First-principles data

Cu2SnS2Te in Imm2 by WC => volume 22.4 Å³/atom
Nb-Ni-Al compound Nb<sub>2</sub>NiAl<sub>3</sub> in P6<sub>3</sub>/mmc, (10-10)-plane biaxial strain: +2.4% by GGA-PBEsol => volume 15.1 Å³/atom
delafossite CuInO2 in R-3m by HISS => volume 13.5 Å³/atom; vs experimental value: volume = 13.60 Å³/atom (diffraction)
strontium manganese silicide SrMnSi in P4/nmm by GGA-PBEsol => volume 23.2 Å³/atom
Ta-W-Ru compound TaW<sub>4</sub>Ru<sub>4</sub> in I4/mmm by r²SCAN+rVV10 => volume 15.2 Å³/atom
Cr-Ag-Ni compound CrAgNi<sub>2</sub> in F222 by GGA-PBEsol => volume 12.5 Å³/atom
Pt5Sn2 in P4/mmm, +2% uniaxial strain along [110] by GGA-PBEsol => volume 17.4 Å³/atom
barium strontium calcium phosphide BaSrCa<sub>4</sub>P<sub>4</sub> in C2/m by GGA-PBEsol => volume 28.7 Å³/atom
Nb-V-Ir compound NbV<sub>4</sub>Ir in F-43m by PET-OMat-S (machine-learned potential) => volume 14.3 Å³/atom
Nb-Ru-Ni compound Nb<sub>3</sub>Ru<sub>5</sub>Ni<sub>4</sub> in Pmmm, (100)-plane biaxial strain: -2% by r²SCAN+rVV10+SOC => volume 13.1 Å³/atom
Ti-Co-Ir compound Ti<sub>8</sub>Co<sub>7</sub>Ir in I4/mmm by MACE-MPA-0 (machine-learned potential) => volume 13.5 Å³/atom
sodium iridium fluoride Na<sub>2</sub>IrF<sub>6</sub> in P-31m by DFT-LDA => volume 12.2 Å³/atom
Ta<sub>3</sub>TiC<sub>2</sub>Ge<sub>2</sub> in P3m1 by PET-OMat-S (machine-learned potential) => volume 14.0 Å³/atom
BaLi4Y4 in I4/mmm by r²SCAN => volume 31.1 Å³/atom
Er-Au-Cu compound ErAuCu<sub>4</sub> in F-43m by HSE (remark: doubtful) => volume 15.0 Å³/atom
magnetite (Fe<sub>3</sub>O<sub>4</sub>) in Fd-3m by MACE-MPA-0 (machine-learned potential) => volume 11.4 Å³/atom; vs experimental value: volume = 10.56 Å³/atom (diffraction)
RuMoTa4C2N4 in Cm, No. 8 by GGA-PBEsol => volume 11.2 Å³/atom
GeSc2Se2Te2 in R-3m by SevenNet-l3i5 (machine-learned potential) => volume 29.8 Å³/atom
thallium copper oxide TlCuO<sub>2</sub> in P6<sub>3</sub>/mmc by AM05 => volume 15.4 Å³/atom
Ti-W-Al compound Ti<sub>5</sub>W<sub>4</sub>Al in P4/mmm by rMS-RPBEl => volume 16.0 Å³/atom
Ca2VO4 in I4/mmm by GGA-PBEsol => volume 11.7 Å³/atom
MgInAlSe4 in I-4 by SevenNet-0 (machine-learned potential) => volume 28.2 Å³/atom
ScLuH4F2 in I4/mmm by GGA-PBEsol => volume 16.3 Å³/atom
LuGe3 in Cmcm by r²SCAN+SOC => volume 19.6 Å³/atom
LiAgNaTaTe<sub>4</sub> in P222 by PET-OMAD-S (machine-learned potential) => volume 39.0 Å³/atom
C11H15AgCl2N2O2 in P1 by r²SCAN+D3(BJ) => volume 9.8 Å³/atom
Mo2NiAs in P21/m by r²SCAN => volume 14.1 Å³/atom
Hg<sub>2</sub>ZnS<sub>2</sub>Se in I4mm by GGA-PBEsol => volume 20.1 Å³/atom
SnGeN<sub>2</sub> in R-3m by r²SCAN => volume 13.6 Å³/atom
K2NiH4 in I4/mmm by PET-MAD-S 1.6 (machine-learned potential) => volume 16.9 Å³/atom
orthorhombic MnCoSi in Pnma by GGA-PBEsol => volume 11.4 Å³/atom; vs experimental value: volume = 12.27 Å³/atom (diffraction)
tetragonal CHN in I4mm by PET-OMat-S+D3(BJ) (machine-learned potential) => volume 13.9 Å³/atom